Calculated properties

## MoNbSe4 (P-6m2), -0.8% biaxial strain in the (0001) plane
PBE+D3(BJ) results
length of lattice vector a: 3.323 Å
c: 12.63 Å
mass density: 6.939 g cm⁻³
average nearest-neighbor distance: 2.556 Å
d_min(Se–first shell): 2.535 Å
longest center-to-vertex distance in the Se coordination polyhedron: 2.576 Å

## ordered Sn0.125Si0.375Ge0.5 (Cm)
r2SCAN results
length of lattice vector a: 14.93 Å
b: 3.998 Å
c: 6.939 Å
mass density: 4.459 g cm⁻³
average nearest-neighbor distance: 2.426 Å
interaxial angle β in the conventional cell: 117.5 degrees

## AgF6MnRh (P42nm)
PBE+U results
length of lattice vector a: 5.087 Å
c: 10.08 Å

## HfSn3S8 (P4/mmm), at 5 GPa
PBEsol results
length of lattice vector a: 4.291 Å
c: 12.99 Å
mass density: 5.490 g cm⁻³
average nearest-neighbor distance: 2.670 Å
average Sn-site bond length (8 nearest neighbors): 2.721 Å

## GeSb2Se2Te2 (Pmm2)
PBE results
length of lattice vector a: 5.871 Å
b: 5.995 Å
c: 12.20 Å
mass density: 5.641 g cm⁻³
average nearest-neighbor distance: 2.751 Å

## In2N5Sc2Y (Cm)
PBEsol results
length of lattice vector a: 10.82 Å
b: 3.279 Å
c: 7.969 Å
mass density: 6.415 g cm⁻³
average nearest-neighbor distance: 2.262 Å
interaxial angle β in the conventional cell: 118.8 degrees

## B2I8Zn (P-3m1)
PBE+D3(BJ) results
length of lattice vector a: 7.524 Å
c: 8.579 Å
mass density: 4.352 g cm⁻³
average nearest-neighbor distance: 2.303 Å

## ordered Zr0.5Ti0.5Si (P21/m), -1.5% biaxial strain in the (100) plane
PBEsol results
length of lattice vector a: 5.181 Å
b: 3.642 Å
c: 6.634 Å
mass density: 5.183 g cm⁻³
average nearest-neighbor distance: 2.511 Å
d_min(Si–first shell): 2.396 Å

## C2SiTa (P3m1), -0.5% biaxial strain in the (0001) plane
PBEsol results
length of lattice vector a: 3.185 Å
c: 10.97 Å
mass density: 8.030 g cm⁻³
average nearest-neighbor distance: 1.961 Å
d_min(C–first shell): 1.914 Å
longest center-to-vertex distance in the C coordination polyhedron: 2.160 Å

## ordered Ga0.5Al0.5N (P3m1), -3% biaxial strain in the (0001) plane
PBEsol results
length of lattice vector a: 3.053 Å
c: 15.52 Å
mass density: 4.961 g cm⁻³
average nearest-neighbor distance: 1.883 Å
d_min(N–first shell): 1.870 Å
longest center-to-vertex distance in the N coordination polyhedron: 1.948 Å

## Si2GeO6 (C222), +2.4% uniaxial strain along [100]
PBEsol results
length of lattice vector a: 5.266 Å
b: 9.014 Å
c: 5.594 Å
mass density: 2.811 g cm⁻³
average nearest-neighbor distance: 1.634 Å
d_min(Si–first shell): 1.622 Å

## ordered BiSbS0.5Te2.5 (Pm), +1.5% uniaxial strain along [100]
PBE+D3(BJ) results
length of lattice vector a: 7.498 Å
b: 4.243 Å
c: 10.20 Å
mass density: 7.044 g cm⁻³
average nearest-neighbor distance: 2.955 Å
d_min(Bi–first shell): 2.768 Å

## HfZr2N3 (P-6m2), +0.5% biaxial strain in the (0001) plane
PBEsol results
length of lattice vector a: 3.163 Å
c: 16.23 Å
mass density: 9.514 g cm⁻³
average nearest-neighbor distance: 2.269 Å
d_min(Hf–first shell): 2.263 Å
longest center-to-vertex distance in the Hf coordination polyhedron: 2.266 Å

## Hg3Li (P63/mmc), +2.4% biaxial strain in the (0001) plane
PBEsol results
length of lattice vector a: 6.393 Å
c: 4.644 Å
mass density: 12.30 g cm⁻³
average nearest-neighbor distance: 2.932 Å
d_min(Li–first shell): 2.932 Å
longest center-to-vertex distance in the Li coordination polyhedron: 3.197 Å
observed: unstrained Hg3Li (Ni3Sn type, P63/mmc): a = 6.24, c = 4.79 Å

## In5Sc3N8 (Cmm2), +1.5% biaxial strain in the (010) plane
PBEsol results
length of lattice vector a: 7.100 Å
b: 6.913 Å
c: 9.950 Å
mass density: 5.583 g cm⁻³
average nearest-neighbor distance: 2.130 Å
d_min(N–first shell): 2.097 Å

## MgNiO6Ti2 (R3), at 2.5 GPa
PBEsol results
length of lattice vector a: 5.001 Å
c: 13.67 Å
mass density: 4.623 g cm⁻³
average nearest-neighbor distance: 1.895 Å
d_min(Ti–first shell): 1.862 Å
longest center-to-vertex distance in the Ti coordination polyhedron: 2.089 Å

## Sc5InN6 (P2/m)
PBEsol results
length of lattice vector a: 5.508 Å
b: 3.185 Å
c: 7.778 Å
mass density: 5.155 g cm⁻³
average nearest-neighbor distance: 2.223 Å
interaxial angle β in the conventional cell: 90.31 degrees

## mixed-valence perovskite AuCl3Cs, +0.8% uniaxial strain along [001]
PBEsol results
length of lattice vector a: 7.316 Å
c: 10.91 Å
mass density: 4.959 g cm⁻³
average nearest-neighbor distance: 2.592 Å
d_min(Au–first shell): 2.296 Å
longest center-to-vertex distance in the Au coordination polyhedron: 2.332 Å
observed: unstrained AuCl3Cs (tetragonal perovskite superlattice, I4/mmm): a = 7.49, c = 10.87 Å

## NaCuVO4 (P4322)
PBE+U results
length of lattice vector a: 6.288 Å
c: 7.951 Å

## HfMoO5 (Pm), -1.5% uniaxial strain along [100]
PBE results
length of lattice vector a: 3.905 Å
b: 3.799 Å
c: 6.609 Å
mass density: 6.078 g cm⁻³
average nearest-neighbor distance: 1.891 Å
d_min(Mo–first shell): 1.772 Å

## KMgN2Y (P-4m2), at 2 GPa
PBEsol results
length of lattice vector a: 4.070 Å
c: 6.104 Å
mass density: 2.962 g cm⁻³
average nearest-neighbor distance: 2.370 Å
d_min(Mg–first shell): 2.220 Å
longest center-to-vertex distance in the Mg coordination polyhedron: 2.220 Å

## Li2Pt7Pd7 (Cm), +0.8% biaxial strain in the (010) plane
PBE results
length of lattice vector a: 9.673 Å
b: 5.488 Å
c: 9.665 Å
mass density: 14.56 g cm⁻³
average nearest-neighbor distance: 2.741 Å
d_min(Li–first shell): 2.744 Å

## F2GeO4V2 (Pnma), +2% biaxial strain in the (100) plane
r2SCAN results
length of lattice vector a: 9.170 Å
b: 9.041 Å
c: 5.022 Å
mass density: 4.411 g cm⁻³
average nearest-neighbor distance: 1.838 Å
d_min(V–first shell): 1.926 Å
observed: F2GeO4V2 (Pnma): a = 9.336, b = 8.898, c = 4.912 Å (diffraction, on the paper's own axes)

## Na3LiS4 (P-6m2), -2% uniaxial strain along [0001]
PBEsol results
length of lattice vector a: 4.330 Å
c: 9.966 Å
mass density: 2.095 g cm⁻³
average nearest-neighbor distance: 2.469 Å
d_min(Li–first shell): 2.717 Å
longest center-to-vertex distance in the Li coordination polyhedron: 2.717 Å